Calculated properties

InAuHf (F-43m), carriers: electrons | hybrid DFT (HSE06) | smallest HSE06 direct gap between the first and second conduction bands near the band edge (up to 5 eV) 1.56 eV
(0001)-oriented Pb3Zr6C4 surface (P-6m2) | DFT-PBEsol | E_vac − EF 4.75 eV
WGa3 (Immm) | DFT (r2SCAN) | magnetization M 0.00 Bohr magnetons per atom
Hg3CuBr7 (R-3) | hybrid DFT (HSE06) | calculated bandgap 1.81 eV
GeSi3C4 (P63mc) | DFT (r2SCAN) | average volume per atom 10.7 A^3/atom
Zr7Sc2O2N8 (R-3m) | DFT (r2SCAN) | G 118 GPa | E 300 GPa
TaAlN2 (P63mc) | DFT (r2SCAN) | G 129 GPa | E 335 GPa
zinc-blende PbTe (F-43m) | r2SCAN+rVV10 | average volume per atom 47.4 A^3/atom; vs observed: PbTe (Fm-3m): volume 33.90 Å³/atom (diffraction)
(0 0 1)-oriented Ac2LiNaO2Te2 surface (P4/nmm) | HSE06, as a correction to r2SCAN+rVV10 | HSE06 ionization potential of the most stable surface 4.00 eV | depth of the HSE06 conduction band minimum below the vacuum level 0.97 eV
(3 1 0)-oriented PbOs4Sb12 surface (Im-3) | DFT (r2SCAN) | specific surface energy 0.86 J/m^2
PtSbAs (Pnma), (011) surface | DFT (LDA) | specific surface energy 0.91 J/m^2
Ba2Sc2B4O11 (C2/c) | DFT (r2SCAN) | density 4.14 g/cc | ΔE vs. competing phases -4 meV/atom | cohesive energy 6.75 eV per atom